Crystal & Symmetry & System & expt. & Method & Remark & Result \\
\hline
As8Te3 & R-3m & -3% biaxial strain in the (0001) plane & - & r2SCAN+D3(BJ) & - & lattice constant a 3.766 Å; lattice constant c 64.16 Å; density 6.208 g/cm³; mean distance to the nearest neighbour 2.644 Å; shortest distance from Te to its first shell of neighbours 2.754 Å; longest distance from Te to its first shell of neighbours 2.921 Å \\
NiAs-type NbS & P6$_3$/mmc, No. 194 & +1.5% uniaxial strain along [1-100] & unstrained NbS (P63/mmc): volume = 15.42 Å³/atom (diffraction) & HSE12 & - & volume 15.3 Å³ per atom \\
AgGaClBr3 & P1 & - & - & PET-OMAD-S (machine-learned potential) & - & volume 31.5 Å³ per atom \\
cubic YReNi$_4$ & F$\bar{4}$3m, No. 216 & - & - & DFT-r2SCAN & - & net moment 0.67 μB per atom \\
UPd2Al3 & P6/mmm & - & bulk modulus = 159 GPa (powder, 295 K, synchrotron XRD in diamond anvil cell) & DFT-PBEsol & not the ground state & bulk modulus 133 GPa \\
orthorhombic TiWMoCo & Imm2, No. 44 & -0.5% uniaxial strain along [010] & - & DFT-r2SCAN & - & net moment 0.36 μB per atom \\
C8H14O6Te2 & P-1 & - & - & r2SCAN+D3(BJ)-ATM & - & volume 9.5 Å³ per atom \\
trigonal BSe & P$\bar{3}$m1, No. 164 & - & - & PET-OMat-S+D3(BJ) (machine-learned potential) & - & volume 16.0 Å³ per atom \\